{"compound": "β-Lu2Si2O7", "method": "r2SCAN", "remark": "without LO-TO splitting", "highest zone-center phonon [cm-1]": 1107}
{"compound": "GaN", "system": "(10-10)-plane biaxial strain: +1%", "method": "HSE06", "calculated band gap [eV]": 3.07, "observed": "unstrained GaN (hexagonal, P63mc): band gap = 3.4 eV"}
{"compound": "Be3HgTe4", "space_group": "P-43m", "system": "-3% biaxial strain in the (110) plane", "method": "PBEsol", "lowest optical phonon at the zone centre (negative if imaginary) [cm⁻¹]": 47.95}
{"compound": "orthorhombic KAgSe", "space_group": "Cmcm, #63", "method": "HSE12s", "calculated band gap [eV]": 2.53}
{"compound": "HfSn2S3Se3", "space_group": "R3", "method": "MACE-MPA-0+D3(BJ) (machine-learned potential)", "lowest optical phonon at the zone centre (negative if imaginary) [cm⁻¹]": 55.82}
{"compound": "tetragonal AuAg2Zn", "space_group": "I-4m2, #119", "system": "with the lattice vectors of AuCu2Zn", "method": "r2SCAN", "mean distance to the nearest neighbour [Å]": 2.673, "mean distance from the Ag site to its 12 nearest neighbours [Å]": 2.675}
{"compound": "tetragonal TiNiRu5", "space_group": "P4/mmm, #123", "method": "r2SCAN", "lowest optical phonon at the zone centre (negative if imaginary) [cm⁻¹]": 100.6}
{"compound": "triclinic ordered Ga2Te1.5Se1.5", "space_group": "P1, #1", "system": "under 8 GPa", "method": "HISS", "calculated smallest direct gap [eV]": 2.100}
{"compound": "trigonal CsInBiH", "space_group": "P3m1, #156", "method": "PBEsol", "shear modulus (Hill average) [GPa]": 11.17, "Young's modulus (Hill average) [GPa]": 28.30, "elastic constant C11 [GPa]": 49.20, "elastic constant C12 [GPa]": 18.05, "elastic constant C13 [GPa]": 11.16, "elastic constant C33 [GPa]": 21.25}
{"compound": "MgNi2Al", "space_group": "P63/mmc", "method": "MACE-MPA-0 (machine-learned potential)", "remark": "without LO-TO splitting", "highest zone-center phonon [cm-1]": 330}
{"compound": "orthorhombic TaNbAsP", "space_group": "Pmm2, #25", "system": "(001)-plane biaxial strain: -3%", "method": "r2SCAN", "remark": "without LO-TO splitting", "highest zone-center phonon [cm-1]": 399}
{"compound": "antifluorite Li2O", "system": "(110)-plane biaxial strain: +1.6%", "method": "PBEsol", "energy relative to the unstrained cell [meV/atom]": 2.391, "mean in-plane stress, positive in tension [GPa]": 2.906}
{"compound": "orthorhombic ordered PbGe0.5Sn0.5", "space_group": "Pmm2, #25", "system": "under 1.5 GPa", "method": "HSEsol", "volume [Å³/atom]": 32.8}
{"compound": "cubic ThN", "space_group": "Fm-3m, #225", "system": "with the lattice vectors of ScN", "method": "PBEsol", "calculated band gap [eV]": 0.00}
{"compound": "cubic ZnTiIrGa", "space_group": "F-43m, #216", "method": "LDA", "hole mass (harmonic mean over directions) [m_e]": 0.511}
{"compound": "Mg4ZnS4Te", "space_group": "Imm2", "method": "r2SCAN", "remark": "without LO-TO splitting", "highest zone-center phonon [cm-1]": 386}
{"compound": "orthorhombic Ga5P2As2Sb", "space_group": "Imm2, #44", "method": "LDA", "volume [Å³/atom]": 22.1}
{"compound": "Nb3Si5As", "space_group": "C2", "method": "r2SCAN", "lowest optical phonon at the zone centre (negative if imaginary) [cm⁻¹]": 146.5}
{"compound": "tetragonal BaPtZnAl2", "space_group": "I4mm, #107", "method": "r2SCAN", "density [g/cm³]": 6.880, "mean distance to the nearest neighbour [Å]": 2.731, "lattice constant a [Å]": 4.382, "lattice constant c [Å]": 11.36, "mean distance from the Ba site to its 16 nearest neighbours [Å]": 3.496}
{"compound": "zircon-type LuPO4", "space_group": "I4_1/amd, #141", "system": "under 8 GPa", "method": "DD-RSH-CAM+SOC", "calculated smallest direct gap [eV]": 10.57, "observed": "LuPO4 (I41/amd) at ambient pressure: band gap = 8.27 eV (approximate)"}
{"compound": "orthorhombic NiCuAl", "space_group": "Imm2, #44", "system": "with the lattice vectors of PtCuAl", "method": "PBEsol", "density of states within about 0.2 eV of the Fermi level [states/eV per atom]": 0.495, "mean Fermi velocity [10⁵ m/s]": 6.088, "Drude plasma energy (mean over directions) [eV]": 6.463, "resistivity times mean free path, ρλ (mean over directions) [10⁻¹⁶ Ω m²]": 8.367}
{"compound": "SnCdSeTe", "space_group": "P63mc", "system": "on the lattice of SnZnSeTe", "method": "r²SCAN+rVV10", "mean distance to the nearest neighbour [Å]": 2.703, "mean distance from the Cd site to its 3 nearest neighbours [Å]": 2.560}
{"compound": "B2 RuAl", "space_group": "Pm-3m, #221", "system": "-4.5% uniaxial deformation along [111], cell otherwise fixed", "method": "r2SCAN", "lowest optical phonon at the zone centre (negative if imaginary) [cm⁻¹]": 328.6, "resistivity from phonons at 300 K (in the basal plane) [μΩ cm]": 6.244, "resistivity from phonons at 300 K (along c) [μΩ cm]": 5.840, "electron-phonon coupling constant λ": 0.367, "electrons' mean free path at 300 K [nm]": 9.659, "observed": "unstrained RuAl (Pm-3m): resistivity = 14.3 μΩ cm (polycrystal, 300 K, van der Pauw)"}
{"compound": "tetragonal ordered Mg0.25Zn0.75Te", "space_group": "P-4m2, #115", "method": "AM05", "remark": "doubtful: it includes the strain energy of another functional's geometry", "formation energy [eV/atom]": -0.50}